BaPtSi (P213): theory against experiment

Lattice constant a. Calculations give 6.723 Å with DFT (PBE), 6.677 Å with r2SCAN meta-GGA and 6.618 Å with DFT (PBEsol). In the lab it is 6.639 Å (powder X-ray diffraction), 6.624 Å (single crystal, 293 K, single-crystal X-ray diffraction) and 6.633 Å.